Simulation summary

DFT-PBEsol run on Fr2MgF4 [I4/mmm], (100) surface, 10.5 Å film finished: surface energy = 0.32 J/m2
r²SCAN+SOC run on ThNF [R-3m, no. 166] finished: computed band gap = 2.55 eV; vs observed: band gap 3.0 eV (approximate experimental value)
PBEsol+DMFT run on CoPd2 [Immm, no. 71], (110) slab, 10.9 Å thin film finished: computed band gap = 0.00 eV
PET-OMat-S (machine-learned potential) run on In4NPAs2 [Pmm2], Sb substituting for P, 1 in 4 finished: substitution energy = 0.41 eV
SCAN0 run on BiSF [Pnma, no. 62] finished: computed widest gap near the Fermi level = 3.519 eV, computed gap between filled and empty levels = 3.519 eV
PBE0 run on Zn3In2Se6 [P3m1], neutral Se vacancy (next to 4 Zn), 33-atom cell finished: computed widest gap near the Fermi level = 1.376 eV
SCAN+rVV10 run on BaGaAl [P-6m2, no. 187], (11-20) slab, 8.9 Å thin film (remark: doubtful: it includes the strain energy of another functional's geometry) finished: surface energy = 0.96 J/m2
OFR2 run on AlBNP [Pmc21, no. 26], Ge_B, substitution level 1/8 (remark: doubtful: it includes the strain energy of another functional's geometry) finished: substitution energy = 2.17 eV
hybrid DFT (HSE06) run on Co4PtAl5 [P4/mmm], (110) surface, 4.0 Å film finished: computed band gap = 0.00 eV
PBEsol+DMFT run on V5S4 [I4/m, no. 87] finished: computed band gap = 0.00 eV
DFT (r2SCAN) run on CaMg2Zn9 [C2/m, no. 12] finished: density of states within about 0.4 eV of the Fermi level = 0.276 states/eV per atom
hybrid DFT (HSE06) run on FrPbSb [C2/m, no. 12] (remark: doubtful: it includes the strain energy of another functional's geometry) finished: formation energy = -0.34 eV/atom
WC run on Fe2Co2PtNi [P-3m1, no. 164], (10-10) slab, 3.5 Å thin film finished: density of states within about 0.2 eV of the Fermi level = 0.857 states/eV per atom, spin polarisation near the Fermi level = -54.53 %, largest spin moment on one atom = 2.890 μB
v2-sregTM run on BiSb2GaTe6 [P1], sheet, 2 layers (remark: doubtful) finished: ionization energy = 5.21 eV
MVS run on Ca3YZr2N6 [C2/m, no. 12] finished: density of states within about 0.4 eV of the Fermi level = 0.560 states/eV per atom
PET-OMat-S (machine-learned potential) run on TaAlCoCu3 [R3m, no. 160] finished: highest zone-centre vibration of the computed cell = 391.3 cm⁻¹